DFT results

Cu₂ZnSiTeSe₃ (P1) by r2SCAN+rVV10 -> bulk modulus 70 GPa
Sc2S3 (Fddd) by r2SCAN+rVV10 -> κL along a at room temperature (BTE, r2SCAN) 6.10 W m⁻¹ K⁻¹, phonon thermal conductivity along b at room temperature from r²SCAN Boltzmann transport calculations 5.88 W m⁻¹ K⁻¹, lattice thermal conductivity along [001] at room temperature obtained by solving the BTE with r2SCAN force constants 5.65 W m⁻¹ K⁻¹, phonon mean free path at 50% cumulative lattice thermal conductivity at room temperature (BTE, r2SCAN) 61.9 nm, lattice contribution to the thermal conductivity at room temperature (directional average, single isotope per element, r2SCAN + BTE) 5.90 W m⁻¹ K⁻¹, 4ph scattering rate Γ_4ph normalised by the total rate for heat-carrying modes at room temperature (BTE with r2SCAN force constants) 3.5 %
CrF3 (R-3c) by r2SCAN -> cell volume per atom 11.7 Å³ per atom
indium fluoride In₂F₃ (C2/m) by r2SCAN+rVV10 -> magnetic moment per atom 0.00 μB/atom
Sr2DyMoO6 (P21/c) by HSE06 (remark: 4f moments left out; the magnetic order is undecided) -> magnetic moment per atom 0.10 μB/atom
rock-salt ScS (Fm3̄m) by PBEsol -> electron-phonon resistivity at 300 K 24.6 micro-ohm cm [experimental value: resistivity 20 μΩ cm (300 K)]
Mn₂TiO₄ spinel (Fd3̄m), temperature: 300, grain: 50 by Boltzmann equation in r2SCAN+U -> mean fractional linewidth ⟨Γ/ω⟩ at room temperature from the r2SCAN+U phonon Boltzmann equation 2.44 %, relative contribution of phonon coherences to the lattice thermal conductivity at room temperature (BTE, r2SCAN+U) 5.22 %
silver magnesium aluminum telluride AgMg₂AlTe₄ (I4̄) by r2SCAN -> magnetic moment per atom 0.00 μB/atom
Ga₄GeAs₂Te (I4̄2m) by HSE06+D3 -> calculated electronic band gap 1.11 eV
Cd2SiTe4 (I-42m), (101) surface by r2SCAN+rVV10 -> ionization energy 5.51 eV
V₂Si₂O₇ (Fd3̄m) by HSE06 -> calculated min. direct gap 3.66 eV, ρ 4.77 g/cm3, ΔE vs. competing phases 107 meV per atom
inverse spinel Mg₂SnO₄ (Imma) by r2SCAN -> cell volume per atom 11.5 Å³ per atom
Mn7Fe (Fm-3m) by r2SCAN -> largest site-resolved magnetic moment 3.84 Bohr magnetons, saturation magnetisation μ_0M_s 1.19 T, magnitude of the spin polarisation of the Fermi-level density of states 84 %, energy of the lowest non-ferromagnetic order relative to the ferromagnetic state -178 meV per magnetic atom
calcium indium antimonide Ca₅In₂Sb₆ (Pbam), temperature: 600, carriers: electrons, doping: 19 by AMSET, without screening, in r2SCAN with spin-orbit coupling -> μe (AMSET, 600 K) 36 cm²/(V s), n-type Seebeck coefficient S (10¹⁹ cm⁻³, 600 K, AMSET) -281 uV/K, peak n-type thermoelectric power factor S²σ at 600 K from AMSET 9.5 μW/(cm K²)
lithium yttrium molybdenum oxide LiYMo₂O₈ (I4̄) by r2SCAN with independent particles and HSE06's gap, where absorption reaches 1 per μm -> photon energy at α = 1 × 10⁴ cm⁻¹ 4.89 eV
aluminum molybdenum oxide AlMoO₃ (P2₁/m) by r2SCAN+U (remark: without scattering by spins) -> κL along a at room temperature (BTE, r2SCAN+U) 26.53 W m⁻¹ K⁻¹, b-axis lattice thermal conductivity κl at room temperature from Boltzmann transport theory at the r²SCAN+U level 44.33 W m⁻¹ K⁻¹, lattice thermal conductivity along the c axis at room temperature (BTE, r2SCAN+U) 16.71 W m⁻¹ K⁻¹, r2SCAN+U Boltzmann-transport lattice thermal conductivity κl along the highest-κ direction at room temperature 44.33 W m⁻¹ K⁻¹, average κL at room temperature without isotope scattering (r2SCAN+U, phonon BTE) 30.72 W m⁻¹ K⁻¹
Mn-Fe compound MnFe₃ (Pm3̄n), (211) surface by r2SCAN -> workfunction 4.13 eV
zirconium vanadium fluoride ZrVF₆ (Fm3̄m) by r2SCAN -> cell volume per atom 16.8 Å³ per atom [experimental value: volume 16.74 Å³/atom (diffraction)]
gallium tin telluride Ga₂SnTe (I4̄2d) by HSE06 -> lattice contribution to the a-axis thermal conductivity at room temperature (HSE06 + BTE) 8.72 W m⁻¹ K⁻¹, b-axis lattice thermal conductivity at room temperature (HSE06, phonon BTE) 8.72 W m⁻¹ K⁻¹, lattice thermal conductivity along the c axis at room temperature (BTE, HSE06) 7.67 W m⁻¹ K⁻¹, Λ at κ_cum/κL = 0.5 (HSE06 phonon BTE, 300 K) 189.2 nm, average isotopically pure lattice thermal conductivity at room temperature (BTE, HSE06) 8.50 W m⁻¹ K⁻¹, relative weight of the four-phonon channel in the scattering of phonons that carry heat, from HSE06-based Boltzmann transport at room temperature 11.8 %
Sr3Ga4O9 (P-1) by HSE06 -> calculated min. direct gap 4.70 eV
calcium copper oxide CaCuO₂ (P4/mmm) by r2SCAN+U -> bulk modulus 136 GPa [experimental value: bulk modulus 96 GPa]
strontium titanium nitride SrTiN₂ (P4/nmm), (001) surface by r2SCAN+rVV10 -> surface energy γ 0.91 J m⁻²
zinc manganese tin oxide ZnMnSnO₄ (P4₁22) by r2SCAN+U -> largest site-resolved magnetic moment 4.18 Bohr magnetons, saturation magnetisation μ_0M_s 0.00 T, energy of the lowest non-ferromagnetic order relative to the ferromagnetic state -34 meV per magnetic atom
RuCu2Ga7 (P4/mnc), (102) surface by r2SCAN -> workfunction 4.36 eV
Ca₂FeAlPO₃ (P4/nmm) by a symmetry test for piezoelectricity -> maximum thickness-extensional electromechanical coupling k_t² 0.0 %, maximum longitudinal piezoelectric strain coefficient 0.0 pC/N, abs(d33) 0.0 pC/N, maximum longitudinal piezoelectric constant e33 0.00 C m⁻², highest e31,f of a substrate-clamped film 0.00 C m⁻², maximum longitudinal piezoelectric voltage coefficient 0.0 mV m/N
Hf-Pt compound Hf₂Pt₃ (I4/mmm) by r2SCAN -> ρ 17.76 g/cm3, ΔE vs. competing phases 15 meV per atom, atomization energy per atom 7.14 eV per atom, electronic DOS g(EF) 0.40 per eV per atom
calcite-type AlBO₃ (R3̄c) by r2SCAN -> ρ 3.60 g/cm3, ΔE vs. competing phases 2 meV per atom, atomization energy per atom 6.62 eV per atom
scandium aluminum nitride ScAl₇N₈ (Cm), (010) surface by r2SCAN+rVV10 -> surface energy γ 3.44 J m⁻²
SrZn2BeO4 (I-42m) by r2SCAN -> ρ 5.40 g/cm3, ΔE vs. competing phases 93 meV per atom, atomization energy per atom 4.69 eV per atom
CaGa4 (I4/mmm) by r2SCAN -> current spin polarization P (majority minus minority) 0.00 %, lowest intraband plasma frequency over all polarization directions 2.94 eV, ωp (maximum over directions) 5.75 eV, ρ0λ 22.0 10⁻¹⁶ Ω m², resistivity times electron mean free path along the axis where the product is smallest 17.2 10⁻¹⁶ Ω m², ρλ figure of merit along the least favorable axis 51.1 10⁻¹⁶ Ω m²
praseodymium beryllium silicide Pr₃Be₄Si₄ (Immm) by Meep, on r2SCAN -> dense-line contrast of the mask 92.3 %, best focus (BF) difference between two pitches on the photomask 9.9 nm
Cu₃TaTe₂Se₂ (Cmm2) by HSE06 -> calculated min. direct gap 2.37 eV, calculated energy gap including spin-orbit interaction 1.74 eV